Pt<sub>2</sub>Ir<sub>2</sub>GeSi<sub>3</sub> [Pm, #6] by MACE-MPA-0 (machine-learned potential) (remark: without LO-TO splitting) -> highest zone-center phonon 391 cm-1
cotunnite HfO2 [Pnma], +1% biaxial strain in the (010) plane by DFT (PBE) (remark: without LO-TO splitting) -> highest zone-center phonon 669 cm-1 [experiment: unstrained HfO2 (monoclinic, P21/c): highest zone-centre phonon 774 cm⁻¹ (highest Raman-active mode, Raman spectroscopy)]
CuBi [P6<sub>3</sub>/mmc, #194] by PET-MAD-S 1.6 (machine-learned potential) (remark: without LO-TO splitting) -> highest zone-center phonon 180 cm-1
ScAlO3 [Cm] by DFT (PBEsol) (remark: without LO-TO splitting) -> highest zone-center phonon 837 cm-1
BaFe<sub>2</sub>HfO<sub>6</sub> [P4/mmm, #123] by SevenNet-l3i5 (machine-learned potential) (remark: without LO-TO splitting) -> highest zone-center phonon 810 cm-1
vacancy-ordered double perovskite Rb<sub>2</sub>SnBr<sub>6</sub> [Fm-3m, #225], under 1 GPa by DFT (PBEsol) (remark: without LO-TO splitting) -> highest zone-center phonon 217 cm-1
Ga<sub>3</sub>AlN<sub>4</sub> [P-43m, #215], -0.5% axial strain in the [111] direction by DFT (PBE) (remark: without LO-TO splitting) -> highest zone-center phonon 680 cm-1
Sc<sub>4</sub>AlN<sub>5</sub> [C2/m, #12] by DFT (PBEsol) (remark: without LO-TO splitting) -> highest zone-center phonon 652 cm-1
spinel Sn<sub>2</sub>SiN<sub>4</sub> by MACE-MPA-0 (machine-learned potential) (remark: without LO-TO splitting) -> highest zone-center phonon 708 cm-1
CoAuSn<sub>8</sub> [C222, #21] by SevenNet-0 (machine-learned potential) (remark: without LO-TO splitting) -> highest zone-center phonon 161 cm-1
Pb<sub>2</sub>HfTiO<sub>6</sub> [Amm2, #38] by r2SCAN meta-GGA (remark: without LO-TO splitting) -> highest zone-center phonon 802 cm-1
rubidium lanthanum sulfide (RbLaS2) [R-3m], (0001) plane strained biaxially by -2% by WC (remark: without LO-TO splitting) -> highest zone-center phonon 250 cm-1
Mo<sub>2</sub>Se<sub>2</sub>TeS, nanosheet by CHGNet 0.3.0 (machine-learned potential) (remark: without LO-TO splitting) -> highest zone-center phonon 268 cm-1
GaTe, nanosheet by CHGNet 0.3.0 (machine-learned potential) (remark: without LO-TO splitting) -> highest zone-center phonon 180 cm-1
bütschliite K<sub>2</sub>CaC<sub>2</sub>O<sub>6</sub>, biaxially strained by -1.5% in the (0001) plane, cell otherwise fixed by DFT (PBE) (remark: without LO-TO splitting) -> highest zone-center phonon 1400 cm-1 [experiment: unstrained K2CaC2O6 (R-3m): highest zone-centre phonon 1401 cm⁻¹ (Raman spectroscopy)]
In<sub>6</sub>PAs<sub>5</sub> [P3m1, #156], biaxially strained by +2.4% in the (0001) plane, cell otherwise fixed by r2SCAN meta-GGA (remark: without LO-TO splitting) -> highest zone-center phonon 302 cm-1
CsCl-type CsBr [Pm-3m] by LAK (remark: without LO-TO splitting) -> highest zone-center phonon 73 cm-1 [experiment: highest zone-centre phonon 76.39 cm⁻¹ (measured phonon dispersion)]
SnSi<sub>4</sub>C<sub>5</sub> [I-4m2, #119], ε<sub>biax</sub> = -0.75% in the (001) plane by DFT (PBE) (remark: without LO-TO splitting) -> highest zone-center phonon 873 cm-1
1T-SnSe<sub>2</sub> [P-3m1, #164], ε<sub>biax</sub> = -1.5% in the (0001) plane by SevenNet-0+D3(BJ) (machine-learned potential) (remark: without LO-TO splitting) -> highest zone-center phonon 202 cm-1
TaRuZn<sub>2</sub> [Fm-3m, #225] by DFT (PBE) (remark: without LO-TO splitting) -> highest zone-center phonon 233 cm-1
TiAsCl [P3m1, #156], ε<sub>biax</sub> = -1% in the (0001) plane by PET-OMAD-S+D3(BJ) (machine-learned potential) (remark: without LO-TO splitting) -> highest zone-center phonon 314 cm-1
GdRu2Pb2 [I4/mmm] by PET-OMat-S (machine-learned potential) (remark: without LO-TO splitting) -> highest zone-center phonon 211 cm-1
cubic BaZrO<sub>3</sub>, +0.8% axial strain in the [111] direction by DFT-LDA (remark: without LO-TO splitting) -> highest zone-center phonon 523 cm-1 [experiment: unstrained BaZrO3 (cubic perovskite, Pm-3m): highest zone-centre phonon 520 cm⁻¹ (ceramic, IR spectroscopy)]
LaScAl<sub>2</sub>O<sub>6</sub> [I-42m, #121] by DFT (PBEsol) (remark: without LO-TO splitting) -> highest zone-center phonon 763 cm-1